DFT results

Calculations on Al2 Co1 O6 Sr2 (No. 12) with DFT-r2SCAN yield a ΔH_f of -2.58 eV atom⁻¹. Calculations on As3 Cd2 Hg2 K1 (No. 166) with r²SCAN-L (remark: doubtful: it includes the strain energy of another functional's geometry) yield a ΔH_f of -0.18 eV atom⁻¹. Calculations on O6 Rh1 Ru1 Sr2 (No. 148) with DFT-PBEsol yield a calculated energy band gap of 0.00 eV. With DFT-PBEsol, we obtain for Fe4 Ta5 W1 (No. 123) (at 3 GPa) a calculated energy band gap of 0.00 eV. With DFT-PBEsol, we obtain for As1 Hf2 K1 O6 (No. 38) a calculated energy band gap of 3.31 eV. With DFT-HSE06, we obtain for B2 RuGa (Pm-3m) (-0.75% biaxial strain in the (001) plane) a calculated energy band gap of 0.00 eV. When unstrained Mg2V2O7 (P-1) is measured, the volume is 12.13 Å³/atom (diffraction). With SevenNet-0 (machine-learned potential), we obtain for Mg2V2O7 (P-1) (-1% uniaxial strain along [010]) a V/N of 12.6 Å³/atom. With DFT-r2SCAN, we obtain for Zn3NbAu4 (P4/mmm) a near-Fermi-level density of states (DOS, window half-width ≈ 0.2 eV) of 0.375 states/eV per atom, a G_VRH of 40.82 GPa, an E_VRH of 112.2 GPa, a C11 of 180.8 GPa, a C12 of 132.8 GPa and a C13 of 135.5 GPa. With BEEF-vdW, we obtain for Co1 F2 H4 O2 (No. 12) a maximum local spin moment of 2.698 μB. With DFT-r2SCAN, we obtain for Cu2 Hg1 S2 Se1 Sn1 Te1 (No. 8) a ΔH_f of -0.31 eV atom⁻¹. With PBEsol0, we obtain for C₈H₆O₄ (No. 2) (at 4 GPa) a calculated lowest direct band-gap energy E_dir of 4.199 eV. With DFT-HSE06, we obtain for Ba1 Ca1 S4 Sr2 (No. 65) (-3% (001) biaxial strain) an a of 8.306 angstrom, a unit-cell parameter b of 11.73 angstrom, a c-axis length of 4.365 angstrom, a ρ of 3.754 g/cm3, an avg. NN distance r_NN of 2.901 angstrom and a shortest Ba nearest-neighbour distance of 3.052 angstrom. Calculations on Ag5Cu2Au (P1) with EAM (force field) yield a V/N of 15.9 Å³/atom. With DFT-r2SCAN, we obtain for VFeCu4 (Cmmm) (remark: doubtful) a near-Fermi-level density of states (DOS, window half-width ≈ 0.4 eV) of 0.565 states/eV per atom, a G_VRH of 54.05 GPa, an E_VRH of 144.2 GPa, a maximum phonon frequency at Γ (simulation cell) of 274.6 1/cm, a maximum local spin moment of 2.655 μB and a Poisson's ratio (Voigt–Reuss–Hill average) of 0.334. With DFT (LDA), we obtain for Cs3H2F (Immm) a harmonic mean of the directional hole effective masses of 1.086 m_0 and a 50th-percentile optical transition energy of 7.586 eV. With DFT-PBEsol, we obtain for Fe3Ni5 (P4/mmm) (at 6 GPa) a V/N of 10.4 Å³/atom.